Benchmark for C2H4F2O6Pb2S2 (C2/c)

Volume
- experiment: 11.99 Å³/atom (100 K, diffraction)
- calculated, r²SCAN+rVV10: 11.88 Å³/atom